Computed values

We ran PBE+D3(BJ) on matlockite-type BaFBr and found that its average volume per atom is 26.0 A^3/atom. In the lab, it shows a volume of 25.20 Å³/atom (diffraction).
We ran DFT-PBEsol on indium gallium arsenide (InGa3As4) (P-4m2, #115) and found that its a is 4.077 Å, its cell length c is 11.56 Å, its crystallographic density D_x is 5.392 g/cm^3 and its average nearest-neighbor distance is 2.481 Å.
When Ga4PAs2Sb (Amm2, #38) is calculated with DFT-PBE, the average volume per atom is 24.5 A^3/atom.
When Mg2AsI (R3m, #160) (+1.5% uniaxial strain along [11-20]) is calculated with SCAN, the strain energy E_s is 0.900 meV per atom and the tension-positive uniaxial stress is 0.623 GPa.
When silver lead tin selenide (Ag2PbSnSe4) (I-4, #82) (+1.12% shear strain between [110] and [001]) is calculated with PET-OMat-S (machine-learned potential), the strain energy E_s is -0.226 meV per atom and the tangential stress is -0.072 GPa.
When W2TeO9 (Cmmm) (-3.6% uniaxial strain along [001]) is calculated with PET-OMat-S (machine-learned potential), the strain energy E_s is 37.11 meV per atom and the tension-positive uniaxial stress is -22.77 GPa.
We ran optB86b-vdW on Sn2S3Se (Ima2) and found that its calculated lowest direct band-gap energy E_dir is 0.758 eV.
We ran DFT-r2SCAN on intermetallic TiVGa5 (Pmc21, #26) (+2% biaxial strain in the (010) plane) and found that its maximum distance from V to its first-shell neighbors is 2.793 Å and its lattice strain perpendicular to the (010) planes is -0.951 %.